{"compound": "CsInHf₂O₆", "space_group": "P4/mmm", "system": "under 6 GPa pressure", "method": "MACE-MPA-0 (machine-learned potential)", "remark": "without LO-TO splitting", "maximum zone-center phonon frequency (no LO-TO splitting) [cm^-1]": 770}
{"compound": "CdAs", "space_group": "Pbca", "method": "optB86b-vdW", "remark": "doubtful: it includes the strain energy of another functional's geometry", "enthalpy of formation [eV per atom]": -0.04}
{"compound": "WMo", "space_group": "Ama2", "method": "SevenNet-l3i5 (machine-learned potential)", "mean atomic volume [Å³/atom]": 16.1}
{"compound": "Cs₄PbCTe", "space_group": "R3m", "method": "PET-OMat-S+D3(BJ) (machine-learned potential)", "lowest zone-center optical phonon frequency (negative if imaginary) [cm^-1]": -27.01}
{"compound": "MgZnO₂", "space_group": "R3m", "system": "(0001) in-plane biaxial strain of +1.6%", "method": "PBE+D3", "mean atomic volume [Å³/atom]": 12.5}
{"compound": "wurtzite AlN", "space_group": "P6₃mc", "system": "(101̄0) in-plane biaxial strain of -0.8%", "method": "PBE+D3(BJ)", "E_strain [meV per atom]": 1.838, "mean biaxial stress (tension positive) [GPa]": -3.256}
{"compound": "SiO₂", "space_group": "P1", "system": "(001) in-plane biaxial strain of -1%", "method": "non-SCC DFTB (tight binding)", "E_strain [meV per atom]": 0.590, "mean biaxial stress (tension positive) [GPa]": -0.543}
{"compound": "Zn2SeTe", "space_group": "R3m", "system": "+1% uniaxial strain along [0001]", "method": "Stillinger-Weber (force field)", "mean atomic volume [Å³/atom]": 25.8}
{"compound": "Li₂NaBi", "space_group": "Fm3̄m", "method": "LDA", "theoretical electronic band gap [eV]": 0.34}
{"compound": "Al2Cu", "space_group": "P4/mmm", "method": "GGA-PBE", "average DOS within approximately ±0.2 eV of the Fermi level [states/eV per atom]": 0.306, "Fermi-surface average of vF [10⁵ m/s]": 10.02}
{"compound": "Ag₂PbSnSe₄", "space_group": "I4̄", "system": "[110]–[001] shear strain: +2.25%", "method": "GGA-PBE", "remark": "doubtful", "me* [m_0]": 0.42}
{"compound": "In5GaN6", "space_group": "Cm", "method": "GFN1-xTB (tight binding)", "mean atomic volume [Å³/atom]": 16.5}
{"compound": "AuHg₃", "space_group": "Pm3̄n", "method": "r2SCAN+SOC", "remark": "doubtful", "average DOS within approximately ±0.2 eV of the Fermi level [states/eV per atom]": 0.311}
{"compound": "NaYCrO4", "space_group": "Pbcm", "method": "r²SCAN", "largest local spin magnetic moment μ_spin [μB]": 2.090}
{"compound": "Co₂CTe", "space_group": "Pmn2₁", "method": "PET-OMat-S (machine-learned potential)", "incompressibility [GPa]": 138}
{"compound": "Ba₃ZrNbSnO₉", "space_group": "Amm2", "method": "GGA-PBE", "mean atomic volume [Å³/atom]": 14.6}
{"compound": "rock-salt NaCl", "space_group": "Fm3̄m", "system": "at the lattice parameters of AgCl", "method": "CHGNet 0.3.0 (machine-learned potential)", "remark": "without LO-TO splitting", "maximum zone-center phonon frequency (no LO-TO splitting) [cm^-1]": 130, "measured": "NaCl (Fm-3m): highest zone-centre phonon 164 cm⁻¹ (film, far-infrared transmission)"}
{"compound": "Ba₂TiMnO₆", "space_group": "Fm3̄m", "method": "r²SCAN", "remark": "not the ground state", "magnetic moment [μB/atom]": 0.30}
{"compound": "WMo₃S₈", "space_group": "P6̄m2", "system": "(0001) in-plane biaxial strain of +1%", "method": "GFN1-xTB (tight binding)", "remark": "doubtful: it relaxed to a cell whose proportions differ from the given one's by over 8%", "E_strain [meV per atom]": 2.174, "mean biaxial stress (tension positive) [GPa]": 1.949}
{"compound": "Ba₃HfSn₂O₉", "space_group": "Cmmm", "method": "MACE-MPA-0 (machine-learned potential)", "lowest zone-center optical phonon frequency (negative if imaginary) [cm^-1]": 77.26}
{"compound": "YLuAl2O6", "space_group": "I-42m", "system": "at 10 GPa", "method": "PBE+SOC", "mean atomic volume [Å³/atom]": 9.7}
{"compound": "BaCdF₂Cl₂", "space_group": "R3̄m", "method": "BLYP", "theoretical minimum vertical band gap [eV]": 2.719}
{"compound": "BaCaSi₄", "space_group": "P2/m", "method": "GGA-PBEsol", "mean atomic volume [Å³/atom]": 23.0}
{"compound": "CuIn₂SnO₆", "space_group": "P6̄m2", "method": "r²SCAN", "average DOS within approximately ±0.2 eV of the Fermi level [states/eV per atom]": 0.090, "electron spin polarization in an energy window around EF [%]": -53.65, "largest local spin magnetic moment μ_spin [μB]": 0.718}